Simulation summary

We ran PET-OMat-S (machine-learned potential) on Pt8NiAg intermetallic (No. 10) and found that its ΔHf is 0.01 eV/atom.
When thallium cadmium lead bromide (Tl2CdPbBr6) (No. 146) (with the lattice vectors of Tl2SrPbBr6) is calculated with DD-PBE0, the calculated band gap is 3.74 eV.
We ran HSE06 on Ga4PSb3 (No. 8) (-2.4% biaxial strain in (001), no Poisson relaxation) (remark: doubtful) and found that its calculated band gap is 0.23 eV.
When geikielite (TiMgO3) (-1.2% strain applied along the [1-100] axis) is calculated with r2SCAN, the lattice parameter along the a axis is 5.014 Å, the lattice parameter c is 13.91 Å, the mass density is 3.920 g/cm3, the nearest-neighbor distance averaged over all atoms is 1.895 Å, the shortest O nearest-neighbour distance is 1.857 Å and the maximum first-shell O–neighbour separation r_max is 2.158 Å. When unstrained TiMgO3 (R-3) is measured, the density is 3.85 g/cm³. When unstrained TiMgO3 (geikielite, ilmenite type, R-3) is measured, a = 5.054, c = 13.898 Å (299 K, X-ray diffraction).
When iron cobalt germanide (Fe2Co3Ge) (No. 164) is calculated with PBEsol+SOC, the net magnetic moment μ is 1.67 Bohr magnetons per atom.
When TaTiCo6 intermetallic (No. 123) is calculated with HSE12s+SOC, the density of states within about 0.2 eV of the Fermi energy is 0.200 states/eV per atom.
When BIn3N3P (No. 38) is calculated with r2SCAN, the mass density is 6.013 g/cm3, the nearest-neighbor distance averaged over all atoms is 1.911 Å, the lattice parameter along the a axis is 3.497 Å, the b-axis length is 6.840 Å, the lattice parameter c is 9.891 Å and the mean interatomic distance between indium and its 3 nearest neighbouring atoms is 2.169 Å.
When strontium silver iodide (SrAgI6) (No. 2) is calculated with PET-OMAD-S (machine-learned potential), the ΔHf is -0.82 eV/atom.
When tin nitride (Sn3N4) (No. 62) is calculated with r2SCAN (remark: doubtful), the orientationally averaged effective hole mass (harmonic average) is 1.082 m_e.
We ran r²SCAN+rVV10 on tin lead oxide (SnPb2O4) (No. 1) and found that its calculated band gap is 2.33 eV.
We ran HSE06 on LaSbO4 (No. 88) and found that its softest optical mode frequency at q = 0 (negative if unstable) is 88.30 1/cm.
We ran PBEsol on ScHf4Cu (P4/mmm) and found that its basal-plane ρλ is 12.19 10⁻¹⁶ Ω m², its ρ0λ along c is 21.34 10⁻¹⁶ Ω m², its isotropic Poisson ratio (VRH) is 0.303, its longitudinal sound speed in the polycrystalline material is 3.697 km s⁻¹, its transverse acoustic velocity vT in polycrystalline form is 1.965 km s⁻¹ and its Debye temperature from elastic constants is 240.5 K.
When Cu3Au-type Ni3Mn (biaxially strained by -0.8% in the (001) plane) is calculated with TM, the volume per atom is 10.9 Å³/atom. Measurements on unstrained Ni3Mn (Pm-3m) find a volume of 11.60 Å³/atom (diffraction).
When zirconium titanium nitride (Zr3TiN2) (No. 38) is calculated with PET-MAD-S 1.6 (machine-learned potential), the volume per atom is 15.2 Å³/atom.
We ran TPSS on SnSi7C2Ge6 (No. 44) (remark: doubtful: it includes the strain energy of another functional's geometry) and found that its ΔHf is 0.35 eV/atom.
When In5Ga2Sb7 (I-4m2) is calculated with PET-OMAD-S (machine-learned potential), the ΔHf is -0.08 eV/atom.